{"formula": "NbGaBa2O6", "sg": "Fm-3m", "case": "(111)-plane biaxial strain: -3%", "xc": "DFT-PBEsol", "minimum optical phonon frequency ω_min at the Γ point (imaginary modes negative) [cm^-1]": 122.2, "mean high-frequency relative permittivity": 5.135, "n∞ (orientational average)": 2.266, "Δn (ne − no)": 0.024}
{"formula": "ClF", "sg": "P21/c", "case": "at 4.5 GPa", "xc": "HSE06+D3", "cell volume per atom [A^3/atom]": 16.0}
{"formula": "Ag2PbTiS2Se2", "sg": "C2", "xc": "DFT (LDA)", "ΔHf [eV atom⁻¹]": -0.55}
{"formula": "ScCaAgF6", "sg": "P3", "xc": "hybrid DFT (HSE06)", "ΔHf [eV atom⁻¹]": -3.40}
{"formula": "ordered CaSe0.8Te0.2", "sg": "I4/m", "xc": "DFT-PBEsol", "static dielectric constant": 12.6}
{"formula": "KScF4", "sg": "P4/mmm", "xc": "rev-vdW-DF2", "ΔHf [eV atom⁻¹]": -3.60}
{"formula": "ZnCu2SiO4", "sg": "C2/m", "xc": "r2SCAN+D3(BJ)", "cell volume per atom [A^3/atom]": 10.2}
{"formula": "NbZrSe4", "sg": "I-4m2", "xc": "hybrid DFT (HSE06)", "remark": "doubtful: it includes the strain energy of another functional's geometry", "ΔHf [eV atom⁻¹]": -0.97}
{"formula": "Cd2Mg2S3Se", "sg": "P3m1", "xc": "GLLB-SC", "theoretical electronic band gap [eV]": 2.74}
{"formula": "Al2SSe2", "sg": "Cc", "case": "(010)-plane biaxial strain: +2%", "xc": "r2SCAN+D3(BJ)", "remark": "without LO-TO splitting", "maximum zone-center phonon frequency (no LO-TO splitting) [cm^-1]": 493}
{"formula": "BaPbHfZrO6", "sg": "Cm", "xc": "DFT (r2SCAN)", "cell volume per atom [A^3/atom]": 14.6}
{"formula": "CaLa2Ga3", "sg": "P4/mmm", "case": "+2.4% uniaxial strain along [001]", "xc": "DFT-PBEsol", "remark": "without LO-TO splitting", "maximum zone-center phonon frequency (no LO-TO splitting) [cm^-1]": 175}
{"formula": "InTlFrCl3", "sg": "Cmmm", "xc": "DFT-PBEsol", "average electron effective mass [mₑ]": 0.51}
{"formula": "AuSr2As", "sg": "Fm-3m", "case": "at the lattice parameters of Ca2AuAs", "xc": "DFT (r2SCAN)", "mean NN distance [Å]": 3.131, "mean bond length between the Sr site and its 8 nearest neighbours [Å]": 3.131}
{"formula": "YNi2In", "sg": "R-3m", "xc": "DFT-PBEsol", "ρ0λ averaged over transport directions [10⁻¹⁶ Ω m²]": 9.681, "basal-plane resistivity scaling figure of merit (ρ0λ) [10⁻¹⁶ Ω m²]": 7.987, "product of resistivity and electron mean free path along the c direction [10⁻¹⁶ Ω m²]": 16.81, "Poisson's ratio from the Hill-averaged bulk and shear moduli": 0.294, "polycrystalline longitudinal elastic wave velocity vl [km/s]": 4.060, "shear sound speed (polycrystalline) [km/s]": 2.191}
{"formula": "ordered In0.25Ga0.75P", "sg": "P3m1", "xc": "ωB97X", "remark": "doubtful: the run may have ended in a false, metastable or unconverged electronic or spin state", "theoretical smallest valence-to-conduction band gap at the same k-point [eV]": 5.983}
{"formula": "InSbS3", "sg": "C2/m", "case": "(100)-plane biaxial strain: +1%", "xc": "r2SCAN+D3(BJ)", "cell length a [Å]": 18.78, "b lattice parameter [Å]": 4.023, "c-axis length [Å]": 6.528, "ρ [g/cm^3]": 4.487, "mean NN distance [Å]": 2.541, "shortest In nearest-neighbour distance [Å]": 2.549}
{"formula": "RhLiRb2F6", "sg": "Fm-3m", "xc": "hybrid DFT (HSE06)", "theoretical smallest valence-to-conduction band gap at the same k-point [eV]": 4.442}
{"formula": "In2MgGeN4", "sg": "I-42m", "case": "at the lattice parameters of MgIn2SnN4", "xc": "DFT-PBEsol", "remark": "without LO-TO splitting", "maximum zone-center phonon frequency (no LO-TO splitting) [cm^-1]": 608}
{"formula": "Zn3SeTe2", "sg": "Imm2", "xc": "PET-OMAD-S+D3(BJ) (machine-learned potential)", "minimum optical phonon frequency ω_min at the Γ point (imaginary modes negative) [cm^-1]": 48.98, "κl,avg (300 K) [W/m-K]": 12.01, "average lattice thermal conductivity of the isotopically pure crystal at 300 K [W/m-K]": 12.41}
{"formula": "KCsH2Br4", "sg": "I422", "xc": "OFR2", "cell volume per atom [A^3/atom]": 30.2}
{"formula": "InLa2Ge", "sg": "P4/mmm", "xc": "SCAN+rVV10", "cell volume per atom [A^3/atom]": 27.8}
{"formula": "NbTa2AsB2", "sg": "Amm2", "xc": "DFT-PBEsol", "theoretical electronic band gap [eV]": 0.00}
{"formula": "GaFeCo2", "sg": "P4/mmm", "xc": "hybrid DFT (HSE06)", "ΔHf [eV atom⁻¹]": -0.32, "experiment": "GaFeCo2 (Fm-3m): formation enthalpy = -103.2 kJ/mol (powder, 298 K, high-temperature direct synthesis calorimetry)"}